Computed values

We ran DFT (PBE) on VCr4P3 in I4/mcm and found that its net magnetic moment μ is 0.4 μB/atom.
When Cr2HfZrN4 in Cmmm (-4.5% biaxial strain in the (001) plane) is calculated with WC, the net magnetic moment μ is 0.7 μB/atom.
We ran DFT (PBE) on Ni3Fe in C2/m and found that its net magnetic moment μ is 1.1 μB/atom. In experiments on Ni3Fe (Cu3Au type, Pm-3m), the saturation moment per atom is 1.2 μB (ordered, approximate).
When tetragonal GaCuFeCr in P4mm is calculated with LAK, the net magnetic moment μ is 0.0 μB/atom.
We ran DFT (PBE) on hexagonal CoIr in P6_3/mmc (+3.6% biaxial strain in the (0001) plane) (remark: not the ground state) and found that its net magnetic moment μ is 1.0 μB/atom.
We ran DFT (PBEsol) on trigonal ZnCoO2 in P3m1 (spins alternating (0001) planes) and found that its net magnetic moment μ is 0.0 μB/atom.
When tetragonal AuNi7 in P4/mmm (-4.5% biaxial strain in the (001) plane) is calculated with DFT (PBE), the net magnetic moment μ is 0.5 μB/atom.
When tetragonal Ga4Eu in I4/mmm is calculated with LDA (VWN), the net magnetic moment μ is 1.4 μB/atom. Experimentally, Ga4Eu (I4/mmm) has a saturation moment per atom of 1.38 μB (single crystal, in a saturating field, saturation magnetization).
When hexagonal V5BGe3 in P6_3/mcm is calculated with DFT (PBE), the net magnetic moment μ is 0.0 μB/atom.
We ran AM05 on cubic Al2FeLaO6 in Fm-3m (remark: not the ground state) and found that its net magnetic moment μ is 0.5 μB/atom.
We ran r2SCAN meta-GGA on rhombohedral V4Pt3O13 in R3m and found that its net magnetic moment μ is 0.0 μB/atom.
When alpha-MnSO4 (+0.8% uniaxial strain along [010]) is calculated with DFT (PBE), the net magnetic moment μ is 0.8 μB/atom.
We ran PBE+U on orthorhombic VCsO2 in Cmce and found that its net magnetic moment μ is 0.5 μB/atom.
When monoclinic AlNiLi2O4 in C2/m (+1.5% biaxial strain in the (001) plane) is calculated with DFT (PBEsol), the net magnetic moment μ is 0.1 μB/atom.
We ran revTPSS on hexagonal Co6NbTi in P-6m2 and found that its net magnetic moment μ is 0.0 μB/atom.
We ran DFT (PBE) on MgTiCl3 in Cmcm (on the lattice of MgZrCl3) and found that its net magnetic moment μ is 0.5 μB/atom.
When KCrAs in P4/nmm is calculated with DFT (PBE), the net magnetic moment μ is 0.0 μB/atom.
When triclinic V2PdAgF11 in P-1 is calculated with r2SCAN meta-GGA, the net magnetic moment μ is 0.3 μB/atom.
When tetragonal TaVO4 in P-4m2 is calculated with AM05, the net magnetic moment μ is 0.3 μB/atom.
We ran WC on MnFePt6 in P4/mmm and found that its net magnetic moment μ is 1.1 μB/atom.
We ran DFT (PBEsol) on FeScO3 in R32 (remark: not the ground state) and found that its net magnetic moment μ is 1.0 μB/atom.
We ran DFT (PBEsol) on orthorhombic CoFeB2 in Imma and found that its net magnetic moment μ is 0.3 μB/atom.
When trigonal FeVC in P3m1 (+1.6% uniaxial strain along [0001], other dimensions held) is calculated with revPBE, the net magnetic moment μ is 0.5 μB/atom.
We ran r2SCAN+rVV10 on tetragonal PtCo3Fe4 in P4/mmm and found that its net magnetic moment μ is 2.3 μB/atom.
When orthorhombic Ga4CuGd in Cmcm is calculated with PBE+U, the net magnetic moment μ is 1.2 μB/atom.
We ran LAK on PrMn3C2 in P6/mmm (remark: doubtful) and found that its net magnetic moment μ is 0.9 μB/atom.
When rhombohedral NiBr2 in R-3m (+2.4% biaxial strain in the (0001) plane, other dimensions held) is calculated with PBE+D3(BJ), the net magnetic moment μ is 0.7 μB/atom.
When hexagonal ordered FeSn0.5Si0.5 in P-6m2 (at 3 GPa) is calculated with r2SCAN meta-GGA, the net magnetic moment μ is 0.9 μB/atom.
We ran DFT (PBEsol) on rhombohedral NiCoHf2Si2 in R3m and found that its net magnetic moment μ is 0.1 μB/atom.
We ran r2SCAN meta-GGA on hexagonal RhCoAs in P-62m and found that its net magnetic moment μ is 0.5 μB/atom.
We ran optB88-vdW on tetragonal SnCoRu2 in P4/mmm and found that its net magnetic moment μ is 0.6 μB/atom.
When CoMo in Pm-3m (on the lattice of WMo) is calculated with revTPSS, the net magnetic moment μ is 1.2 μB/atom.